With PET-OMat-S (machine-learned potential), we obtain for WPN [P3m1, #156] a Debye temperature derived from elastic moduli of 522.4 K.
Calculations on a (100)-oriented surface of Pt2Si [I4/mmm, #139] (9.8 Å film) with WC (remark: doubtful: it includes the strain energy of another functional's geometry) yield a specific surface energy of 1.78 J m-2.
With PBE, we obtain for a (10-10) film of ZnO (about 11 Å thick) an electron affinity χ of 4.90 eV.
With PBEsol, we obtain for a (11-20)-oriented surface of CuGaSTe [R3m, #160] (6.0 Å film) an E_vac − E_VBM of 4.95 eV.
With r²SCAN, we obtain for MgIr2Si [Fm-3m, #225] a lattice parameter a of 5.981 Å, a D_calc of 13.56 g/cm3, a mean nearest-neighbour distance of 2.590 Å and a shortest interatomic distance d_min of 2.590 Å.
Calculations on orthorhombic ZnSiN2 [Pna21] with PBE yield a theoretical energy band gap of 3.44 eV.
With r²SCAN, we obtain for copper-site magnesium (Mg_Cu) in CuAlSiSe4 [C2, #5] (1 in 6) a substitutional energy of -2.06 eV.
With LDA, we obtain for a (100)-oriented surface of IrCuAl4 [I422, #97] (6.1 Å film) (remark: doubtful: it includes the strain energy of another functional's geometry) a specific surface energy of 1.75 J m-2.
With r²SCAN, we obtain for a (10-10)-oriented surface of Mg2CdO3 [P-3m1, #164] (10.8 Å film) a specific surface energy of 2.60 J m-2.
With PBE, we obtain for the (110) surface of Li4BaN2 [I41/amd] (4.1 Å film) an E_vac − E_VBM of 2.17 eV.
Calculations on sulfur-site phosphorus (P_S) in MnS [R-3m, #166] (1 in 14) with PBE (remark: doubtful: it includes the strain energy of another functional's geometry) yield a substitutional energy of 1.79 eV.
In the lab, AlAs (F-43m) shows a volume of 22.67 Å³/atom (diffraction). With r²SCAN, we obtain for zincblende AlAs [F-43m, #216] a V/N of 22.9 Å³/atom.
With PBE, we obtain for Zr10CuAuSn6 [P-31m, #162] a D_calc of 8.030 g/cm3, a mean nearest-neighbour distance of 2.882 Å, a lattice parameter a of 8.724 Å, a c-axis length of 5.915 Å, an average distance d_avg from Cu to the 8 nearest atoms of 2.809 Å and an average distance d_avg from Au to the 8 nearest atoms of 2.858 Å.
With PBE+D3(BJ), we obtain for a two-dimensional crystal of BiSbTe3 [R3m, #160] (2 layers) a mean nearest-neighbour distance of 3.057 Å, a height difference Δz between the highest and lowest atoms of 17.57 Å and a mean interlayer d-spacing of 10.09 Å.
Calculations on HfZrCN [P3m1, #156] with rev-vdW-DF2 yield a theoretical energy band gap of 0.00 eV.
In experiments on ZrTiO4 (alloy, Pbcn), the band gap is 3.65 eV (diffuse reflectance at room temperature). Calculations on ZrTiO4 [I41/a, #88] with PBE yield a theoretical energy band gap of 3.15 eV.